GGA-PBEsol predicts that trigonal Ti<sub>3</sub>VC<sub>2</sub>P<sub>2</sub> (No. 156) has an atomic volume of 11.8 Å³/atom. r²SCAN gives ordered SnS0.25Se0.25Te0.5 (No. 65) an atomic volume of 29.3 Å³/atom. PET-MAD-S 1.6 (machine-learned potential) predicts that tetragonal Y<sub>4</sub>TiN<sub>5</sub> (No. 87) has an atomic volume of 13.7 Å³/atom. BEEF-vdW predicts that monoclinic W<sub>3</sub>Ta<sub>7</sub> (No. 12) has an atomic volume of 17.6 Å³/atom. HSE predicts that Cd3GeS3Te (Amm2) (-3% biaxial strain in the (001) plane) has an atomic volume of 26.2 Å³/atom. LAK predicts that In2NbVO8 (P2) has an atomic volume of 12.0 Å³/atom. GGA-PBEsol gives monoclinic Ta<sub>2</sub>Se<sub>3</sub> (No. 11) an atomic volume of 19.4 Å³/atom. r²SCAN gives monoclinic Mg<sub>2</sub>PbZnTe<sub>4</sub> (No. 6) (+1.5% strain applied along the [100] axis) an atomic volume of 34.4 Å³/atom. r²SCAN predicts that NiAs-type BeTe (P63/mmc) (at 20 GPa) has an atomic volume of 16.0 Å³/atom. r²SCAN predicts that cubic MnFeRhGe (No. 216) has an atomic volume of 12.6 Å³/atom. GGA-PBEsol predicts that PbPd6Bi (Cmmm) (P4/mmm order) has an atomic volume of 16.6 Å³/atom. TM predicts that tetragonal TaPt<sub>6</sub>Sb (No. 123) has an atomic volume of 16.0 Å³/atom. GGA-PBEsol gives orthorhombic ZnSiAs<sub>2</sub> (No. 33) an atomic volume of 21.4 Å³/atom. rev-vdW-DF2 predicts that trigonal In<sub>2</sub>Zn<sub>2</sub>O<sub>5</sub> (No. 164) has an atomic volume of 12.1 Å³/atom. PET-OMAD-S (machine-learned potential) predicts that LuNbN2 (P63/mmc) has an atomic volume of 11.3 Å³/atom. PET-OMat-S (machine-learned potential) predicts that hexagonal Cu<sub>6</sub>InSn (No. 187) has an atomic volume of 14.4 Å³/atom. r²SCAN+D3(BJ) gives monoclinic C<sub>6</sub>FI<sub>2</sub>N<sub>3</sub>O<sub>6</sub> (No. 5) (+2% strain applied along the [001] axis) an atomic volume of 16.3 Å³/atom. EDIP (force field) gives 36H-SiC (No. 156) (+4.5% strain applied along the [0001] axis) an atomic volume of 10.7 Å³/atom. In the lab, unstrained SiC (P3m1) shows a volume of 10.33 Å³/atom (diffraction). r²SCAN gives trigonal Hf<sub>2</sub>RhCu<sub>3</sub>Al<sub>2</sub> (No. 156) an atomic volume of 15.4 Å³/atom. GGA-PBEsol predicts that tetragonal MnS (No. 136) has an atomic volume of 19.7 Å³/atom. Experimentally, MnS (F-43m) has a volume of 21.95 Å³/atom (diffraction). GGA-PBEsol predicts that monoclinic Ti<sub>3</sub>Fe<sub>2</sub>Co (No. 8) has an atomic volume of 12.9 Å³/atom. rev-vdW-DF2 predicts that PdS6Br2 (P-1) has an atomic volume of 23.4 Å³/atom. r²SCAN+D3(BJ) predicts that trigonal TiPt<sub>2</sub>S<sub>2</sub>Se<sub>4</sub> (No. 156) (under 0.5 GPa) has an atomic volume of 20.4 Å³/atom. MACE-MPA-0 (machine-learned potential) gives trigonal CaScAu<sub>2</sub>Ge<sub>2</sub> (No. 164) an atomic volume of 20.4 Å³/atom.